compound, symmetry, functional, theoretical band gap [eV], expt.
Ti2TaSn, Fm-3m, r2SCAN, 0.00, -
La2GdO3, #71, HSE06, 0.00, -
MoRu4Ga3, #139, r2SCAN, 0.00, -
SrW2O6, #12, HSE06, 2.57, -
Ba2CaB6O12, #148, HSE06, 6.83, "optical gap 6.97 eV (single crystal, UV transmission cutoff)"
realgar (tetraarsenic tetrasulfide), -, HSE06, 2.24, band gap 2.4 eV (α-realgar)
Rb2Cd3SnAs4, #8, r²SCAN+rVV10, 0.00, -
SrGa2Te4, #66, HSE06, 1.07, "SrGa2Te4 (I4/mcm): band gap 0.93 eV (powder, 295 K, diffuse reflectance)"